Computed values

crystal; space group; case; theory; V/N [A^3/atom]; experiment
ordered Ga1.5In0.5O3; Cm, monoclinic; -; GFN1-xTB (tight binding); 11.6; -
antifluorite Mg2Ge; -; at 0.5 GPa; DFT-PBE; 21.8; -
wurtzite AlSb; P63mc; at 0.5 GPa; DFT-PBE; 29.9; AlSb (F-43m) at ambient pressure: volume 28.86 Å³/atom (diffraction)
Fe2RuPd2Ni3; Pmm2, orthorhombic; +1.5% biaxial strain in the (010) plane; PET-OMat-S (machine-learned potential); 12.9; -